Simulation summary

Compound & Space group & System & Method & Remark & Result & observed \\
\hline
Sr2MnSi2O7 melilite & - & neutral antisite Si on the Mn sublattice (Si_Mn), 48-atom simulation cell & HSE12s & doubtful: the moment doesn't fit the electron count, so bands are partly filled on this k-mesh & calculated width of the largest electronic gap close to E_F 3.462 eV; calculated energy of the lowest unoccupied state relative to the highest occupied state 0.000 eV; total magnetization of the cell 14.75 Bohr magnetons; largest local magnetic moment (spin contribution) 4.346 Bohr magnetons & - \\
beta-Si3N4 & - & Si-site Pb (Pb_Si), 8.33% Pb-doped & BLYP & - & calculated width of the largest electronic gap close to E_F 2.707 eV; calculated energy of the lowest unoccupied state relative to the highest occupied state 2.707 eV & undoped Si3N4 (amorphous): band gap = 5.0 eV (stoichiometric) \\
monoclinic NiWO4 & - & - & hybrid DFT (HSE06) & not the ground state & calculated width of the largest electronic gap close to E_F 3.464 eV; calculated energy of the lowest unoccupied state relative to the highest occupied state 3.464 eV; largest local magnetic moment (spin contribution) 1.731 Bohr magnetons & optical gap = 3.0 eV (from a Tauc plot that assumes an indirect gap, at room temperature, by optical absorption, on a platelet of compacted powder), ordered moment = 2.25 μB (for Ni, by neutron diffraction, on a single crystal) \\
CdZn3O4 & R-3m, No. 166 & - & hybrid DFT (HSE06) & - & calculated width of the largest electronic gap close to E_F 1.980 eV; calculated energy of the lowest unoccupied state relative to the highest occupied state 1.980 eV & CdZn3O4 (alloy, P63mc): band gap = 2.46 eV (film, near-band-edge luminescence) \\